DFT results

At the HSE06 level, ZnNa₂O₂ (space group I4/mmm) shows a calculated band gap of 3.2 eV.
At the HSE06 level, In₃AlSi₂S₂ (space group C2) shows a calculated band gap of 1.6 eV.
At the LDA level, zirconium difluoride (space group R3m) shows a calculated band gap of 1.1 eV.
At the HSE06 level, stannite SnHgCu₂S₄ (-0.8% [100] uniaxial strain) shows a calculated band gap of 0.8 eV. Experimentally, unstrained SnHgCu2S4 (I-42m) has an optical gap of 0.9 eV (at an unstated temperature).
According to CAM-B3LYP, InGa2AlSb4 (space group P-42m) (+1% biaxial strain in the (001) plane) has a calculated band gap of 2.7 eV.
According to TPSSh, InYCO (space group P6₃mc) has a calculated band gap of 1.6 eV.
According to HISS+SOC, Ga₃AsSb₂ (space group P3m1) (at 4 GPa) (remark: doubtful) has a calculated band gap of 0.3 eV.
According to HSEsol, PtMo₃Hf₂ (space group R3̄m) (in the unit cell of Hf₂Ta₃Pt) has a calculated band gap of 0.0 eV.